Crystal  Symmetry  System  Functional  Result  observed
Li3 Rb1 S2  C2/m, no. 12  -  HSE06  mean atomic volume 20.6 Å³ per atom  -
Ru2As3P  Pm  -  r2SCAN0  theoretical E_gap 1.74 eV  -
Au3 Sb1 Sr4  I4/mmm, no. 139  -2% (001) biaxial strain  HSE12s+SOC  DOS within ~0.2 eV of EF 0.433 states/eV per atom; E_strained − E_unstrained 6.258 meV per atom; mean in-plane normal stress in the tension-positive convention -1.707 GPa  -
UCu2Si2  P4/nmm  +2% biaxial strain in the (100) plane  PBEsol  net spin moment 0.45 μB per atom  unstrained UCu2Si2 (I4/mmm): saturation moment per atom = 0.35 μB (single crystal, 2 K, magnetisation)